Simulation summary

DFT (r2SCAN) predicts that Fe2LiIO6 [P-31m] has a largest spin moment on one atom of 4.020 μB.

DFT (LDA) predicts that CdCl2-type NiCl2 [R-3m] has a largest spin moment on one atom of 1.389 μB. When it is measured, the ordered moment is 2.11 μB (CdCl2 type, for Ni).

DFT (r2SCAN) gives CoAgKO2 [P-1] a largest spin moment on one atom of 2.790 μB.

PBE+U predicts that Mn3Cu3GaO8 [C2/m] has a largest spin moment on one atom of 3.920 μB.

DFT-PBEsol predicts that Ni (magnetic moments reversed on every other (001) plane) has a largest spin moment on one atom of 0.001 μB and an energy relative to the ferromagnetic start of 60.50 meV per Ni atom. In experiments on Ni (Fm-3m), the ordered moment is 0.62 μB (for Ni, neutron scattering).

DFT-PBE predicts that Fe3Zr2Si [P6_3/mmc] has a largest spin moment on one atom of 1.650 μB.

DFT-PBEsol gives spinel Co3O4 a largest spin moment on one atom of 2.185 μB. As measured, it has an ordered moment of 3.26 μB (spinel, for Co, 4.2 K, Co2+ on tetrahedral A sites).

PBE+U gives Co3BiCr2O8 [R-3m] a largest spin moment on one atom of 2.700 μB.

mBJ gives GaMnSe2I [P2/m] a largest spin moment on one atom of 4.240 μB.

PBE+U predicts that Mn4GdSr3O12 [Pm] has a largest spin moment on one atom of 6.860 μB.

DFT-PBE gives NiZnO2 [R-3m] a largest spin moment on one atom of 1.569 μB.

DFT (r2SCAN) gives Ag2MnO3 [Cmc21] a largest spin moment on one atom of 3.000 μB.

PBE+U predicts that LiFe2P2O8 [Cm] has a largest spin moment on one atom of 4.340 μB.

PBE+U predicts that Cr2Ti2O7 [C2/m] has a largest spin moment on one atom of 2.770 μB.

DFT-PBE gives a freestanding sheet of CoCl2 (+2.4% equibiaxial in-plane strain) a largest spin moment on one atom of 2.522 μB, an energy relative to the unstrained cell of 6.304 meV/atom and a mean in-plane stress, positive in tension of 1.112 N/m.

DFT (LDA) gives PrLaCl6 [P-6] (under biaxial strain of +2.4% in the (0001) plane) a largest spin moment on one atom of 2.165 μB.